DFT results

LaIn3Bi2 [C2/c], (001) surface, 13.8 Å film by DFT-r2SCAN → mean distance to the nearest neighbour 3.120 Å, distance between the film's outermost nuclei 12.08 Å, shortest distance between two atoms 2.986 Å
O3 Ti1 V1 [R32, rhombohedral], Vac_O^{0} center (site 1 of 2), 40-atom cell, from the pure elements by DFT-r2SCAN (remark: not the ground state) → formation energy 6.0 eV
Pt1 Zn2 Zr1 [F-43m, cubic] by DFT (LDA) → density of states within about 0.2 eV of the Fermi level 0.417 states/eV per atom, mean Fermi velocity 3.536 10⁵ m/s
Bi1 Ru2 Sc1(110) slab [Fm-3m, cubic], 9.1 Å film by DFT-PBEsol (remark: doubtful) → density of states within about 0.2 eV of the Fermi level 0.764 states/eV per atom
ZrNbCN [P4mm], Hf substituting for Nb (next to 1 C and 5 N), 12.5% Hf by BEEF-vdW → density of states within about 0.4 eV of the Fermi level 0.356 states/eV per atom
half-Heusler GdPdBi(110) slab, 11.8 Å film by DFT-PBEsol → calculated band gap 0.0 eV [observed: bulk GdPdBi (F-43m): band gap 0.08 eV (polycrystal, Arrhenius slope of high-temperature resistivity)]
Ni3 Sn1 [P6_3/mmc, hexagonal] by DFT-r2SCAN → lattice constant a 5.250 Å, lattice constant c 4.211 Å [observed: a = 5.309, c = 4.255 Å (Mg3Cd type (D0_19), low-temperature form, Sn-rich limit of homogeneity range)]
ordered Ga0.25Al0.75As [Pmm2, orthorhombic], Cd_Al center (site 1 of 2), 1 in 12 by BLYP+D3 → calculated widest gap near the Fermi level 1.432 eV, calculated gap between filled and empty levels 0.000 eV [observed: undoped Ga0.25Al0.75As (alloy, F-43m): band gap 2.0 eV (300 K, indirect, Schottky barrier photoresponse)]
C3 Nb2 V2 [R3m, rhombohedral] by DFT-r2SCAN → density of states within about 0.4 eV of the Fermi level 0.553 states/eV per atom
Al2 Nb2 Ti3(0001) slab [R-3m, rhombohedral], 13.3 Å film by GAM → surface energy 3.1 J/m²
MgZrPdAg [F-43m], (110) surface, 4.6 Å film by DFT-PBEsol → work function 4.1 eV
Au1 Pd5 V2 [I4/mmm, tetragonal] by SevenNet-0 (machine-learned potential) (remark: not the ground state) → shear modulus (Hill average) 55.93 GPa, Young's modulus (Hill average) 150.6 GPa, highest zone-centre vibration of the computed cell 217.1 cm⁻¹, energy of mixing from VPd3 and VAu3 in the Pm-3m structure -9.990 meV/atom, Poisson's ratio (Hill average) 0.346, longitudinal speed of sound in a polycrystal 4.590 km/s